Computed values

Q: What does HSE06 give for CuAgHgSnS4 [I-4, tetragonal] (biaxially strained by +0.75% in the (001) plane)?
A: The atomic volume is 23 Å^3/atom.

Task: estimate the PBEsol result for the titanium bismuth arsenide Ti2BiAs3 [Fmm2, orthorhombic].
Answer: atomic volume 18 Å^3/atom

Q: What does MS-B86bl give for α-titanium?
A: The atomic volume is 17 Å^3/atom.
In experiments on it, the volume is 17.66 Å³/atom (diffraction).

Q: What does PBEsol give for lanthanum oxide [C2/m, monoclinic]?
A: The atomic volume is 16 Å^3/atom.
When La2O3 (Ia-3) is measured, the volume is 18.62 Å³/atom (diffraction).

Q: What does HSE12s give for the scandium tin oxide Sc3SnO [Pm-3m, cubic]?
A: The atomic volume is 17 Å^3/atom.

Q: What does PBEsol give for K3ScCl6 [R-3]?
A: The atomic volume is 30 Å^3/atom.

Task: estimate the vdW-DF-C09 result for BaInSiH [P3m1].
Answer: atomic volume 23 Å^3/atom

Q: What does LAK give for Pd2AuAl intermetallic [P4/mmm, tetragonal]?
A: The atomic volume is 16 Å^3/atom.

Task: estimate the r²SCAN result for Fr2Au6Se3S [Cm].
Answer: atomic volume 32 Å^3/atom

Task: estimate the PBEsol result for In7As2Sb5 [R3m, rhombohedral] (+0.75% axial strain in the [11-20] direction).
Answer: atomic volume 33 Å^3/atom

Task: estimate the EAM (force field) result for TaCu2 intermetallic [Fmmm, orthorhombic] (remark: doubtful: it relaxed to a cell whose proportions differ from the given one's by over 8%).
Answer: atomic volume 14 Å^3/atom

Task: estimate the r²SCAN result for MgInGaTe4 [I-4].
Answer: atomic volume 34 Å^3/atom

Q: What does PBEsol give for TiV4Mo3 [P4/mmm]?
A: The atomic volume is 14 Å^3/atom.

Task: estimate the PET-MAD-S 1.6 (machine-learned potential) result for the strontium lanthanum platinum phosphide SrLaPt2P2 [P-3m1, trigonal].
Answer: atomic volume 22 Å^3/atom

Task: estimate the r²SCAN result for Hf2N2O [I4/mmm, tetragonal].
Answer: atomic volume 17 Å^3/atom

Task: estimate the PBEsol result for Pb2SbAsO4I2 [Amm2, orthorhombic].
Answer: atomic volume 21 Å^3/atom

Task: estimate the PET-MAD-S 1.6 (machine-learned potential) result for antifluorite potassium telluride (+1.5% axial strain in the [001] direction).
Answer: atomic volume 45 Å^3/atom
When unstrained K2Te (Fm-3m) is measured, the volume is 45.15 Å³/atom (diffraction).

Task: estimate the r²SCAN result for Zn4Se3Te [Pmm2, orthorhombic].
Answer: atomic volume 24 Å^3/atom

Q: What does r²SCAN give for the vanadium iridium carbide V2IrC [R3m, rhombohedral] (+0.5% axial strain in the [11-20] direction)?
A: The atomic volume is 11 Å^3/atom.

Q: What does r²SCAN give for K2PbSeSO8 [R3m, rhombohedral]?
A: The atomic volume is 15 Å^3/atom.

Task: estimate the EAM (force field) result for Ta2Mo intermetallic [C2/m, monoclinic].
Answer: atomic volume 17 Å^3/atom

Q: What does HSE06 give for Nb5Cr [Cmmm] (-3.6% biaxial strain in the (010) plane)?
A: The atomic volume is 17 Å^3/atom.

Task: estimate the SOGGA result for the zinc lead fluoride ZnPbF6 [R-3, rhombohedral] (+3% axial strain in the [1-100] direction).
Answer: atomic volume 14 Å^3/atom
When unstrained ZnPbF6 (R-3) is measured, the volume is 13.86 Å³/atom (diffraction).

Q: What does SevenNet-l3i5 (machine-learned potential) give for Zr6AgAuZn4 intermetallic [I4/mmm, tetragonal] (remark: doubtful: it relaxed to a cell whose proportions differ from the given one's by over 8%)?
A: The atomic volume is 19 Å^3/atom.

Task: estimate the PET-OMat-S (machine-learned potential) result for the rubidium potassium calcium antimonide RbKCa2Sb2 [P4mm, tetragonal].
Answer: atomic volume 41 Å^3/atom

Task: estimate the PET-OMAD-S (machine-learned potential) result for WTi2Ru5 intermetallic [Fmm2, orthorhombic].
Answer: atomic volume 14 Å^3/atom

Task: estimate the r2SCAN+SOC result for Ta2Co [I4/mcm] (+2% biaxial strain in the (110) plane).
Answer: atomic volume 16 Å^3/atom
Experiment gives unstrained Ta2Co (I4/mcm) a volume of 15.49 Å³/atom (diffraction).

Task: estimate the PBEsol result for Cd3SbCl3 [Pm, monoclinic].
Answer: atomic volume 34 Å^3/atom

Q: What does r2SCAN+SOC give for B19 TiPd?
A: The atomic volume is 15 Å^3/atom.
In the lab, TiPd (Pm-3m) shows a volume of 16.08 Å³/atom (diffraction).

Q: What does PBEsol give for L12 VIr3 (at 3 GPa)?
A: The atomic volume is 14 Å^3/atom.
Experimentally, VIr3 (Pm-3m) at ambient pressure has a volume of 13.83 Å³/atom (diffraction).

Task: estimate the HSE06 result for the silver indium tin selenide AgInSnSe4 [I-4, tetragonal].
Answer: atomic volume 29 Å^3/atom

Task: estimate the r²SCAN result for the barium mercury selenide BaHgSe2 [Amm2, orthorhombic].
Answer: atomic volume 32 Å^3/atom
Experimentally, BaHgSe2 (Pmc21) has a volume of 30.76 Å³/atom (153 K, diffraction).